Li8SF6 (R-3) by r2SCAN -> V/N 10.4 Å3/atom
HfTi2Cu4Si4 (Imm2), -0.5% biaxial strain in the (010) plane by r2SCAN -> V/N 13.8 Å3/atom
TiGa2InP4 (P-42m) by r2SCAN -> V/N 22.2 Å3/atom
WF4 (I4/mmm) by rVV10 -> V/N 12.8 Å3/atom
TiNiO3 (R32), R32 order with 75% unlike pairs by rigid-ion Morse (force field) -> V/N 10.3 Å3/atom; vs measured: TiNiO3 (R-3): volume 10.11 Å³/atom (diffraction)
CO2-III (Cmce) by r²SCAN+D3(BJ) (remark: doubtful: two programs disagree under rVV10) -> V/N 13.9 Å3/atom; vs measured: CO2 (Pa-3): volume 14.82 Å³/atom (150 K, diffraction)
Sb2S3 (R-3c) by PBEsol (remark: doubtful: it relaxed to a cell whose proportions differ from the given one's by over 8%) -> V/N 26.0 Å3/atom; vs measured: Sb2S3 (Pnma): volume 24.36 Å³/atom (diffraction)
Sr2GaP2O8F2 (P21/c), +1.5% biaxial strain in the (001) plane by r²SCAN+D3(BJ)-ATM -> V/N 12.9 Å3/atom
InIrCa2O6 (C2/m) by OFR2 -> V/N 12.4 Å3/atom
Ge3Si2C (P3m1) by r2SCAN -> V/N 18.0 Å3/atom
CoIrNb6 (I4/mmm) by PET-OMat-S (machine-learned potential) -> V/N 17.0 Å3/atom
graţianite (Bi2MnS4), spins alternating (001) planes by r2SCAN -> V/N 24.0 Å3/atom
W2IrRh3Al2 (Amm2) by PET-OMAD-S (machine-learned potential) -> V/N 13.9 Å3/atom
Zr2CrWTa4C8 (P-1), +1.5% biaxial strain in the (001) plane by MACE-MPA-0 (machine-learned potential) -> V/N 11.5 Å3/atom
ordered TaSi0.5Ge0.5 (Pmc21) by r2SCAN -> V/N 15.9 Å3/atom
Ga7N3As4 (R3m) by PBEsol -> V/N 17.5 Å3/atom
Ni2CuSn (Ama2), at 4 GPa by r2SCAN -> V/N 12.7 Å3/atom; vs measured: Ni2CuSn (Fm-3m) at ambient pressure: volume 13.05 Å³/atom (diffraction)
GeCl4 (C2/c) by HSE06+D3 -> V/N 32.4 Å3/atom; vs measured: GeCl4 (P21/c): volume 29.76 Å³/atom (193 K, diffraction)
Al3GaInP5 (R3m), +3.6% biaxial strain in the (0001) plane by PBEsol -> V/N 22.5 Å3/atom
Fe2LaMgSb2 (P-3m1) by r2SCAN (remark: doubtful) -> V/N 21.7 Å3/atom
ordered Sn0.5Ge0.5O2 (Cmmm), +1.2% biaxial strain in the (100) plane by TPSS -> V/N 11.1 Å3/atom
Nb (Im-3m), -2% uniaxial strain along [001] by ADP (force field) -> V/N 17.6 Å3/atom; vs measured: unstrained Nb (Im-3m): volume 18.07 Å³/atom (diffraction)
Zr5WZn2 (I4/mmm), -2% biaxial strain in the (110) plane by CHGNet 0.3.0 (machine-learned potential) -> V/N 19.9 Å3/atom
TiHf3Se7Te (P3m1) by rev-vdW-DF2 -> V/N 24.7 Å3/atom
CaCu2AsSb (P3m1) by r2SCAN -> V/N 21.2 Å3/atom
TiZrC (R3m) by PBEsol -> V/N 15.0 Å3/atom
Cu2Ga2S3Te (C2) by LDA -> V/N 19.9 Å3/atom
GaAlIn2S4 (C2) by PET-OMat-S (machine-learned potential) -> V/N 26.3 Å3/atom
ZnHgCdTe3 (I4mm), at 1 GPa by SevenNet-0 (machine-learned potential) -> V/N 27.0 Å3/atom
InAgLi2 (F-43m) by MACE-MPA-0 (machine-learned potential) -> V/N 18.1 Å3/atom; vs measured: volume 17.74 Å³/atom (diffraction)
TbKCs2Cl6 (P4/mmm), P4/mmm order with 67% unlike pairs by PBEsol -> V/N 34.3 Å3/atom
bcc Ge by PBEsol -> V/N 18.3 Å3/atom; vs measured: Ge (Fd-3m): volume 22.64 Å³/atom (298 K, diffraction)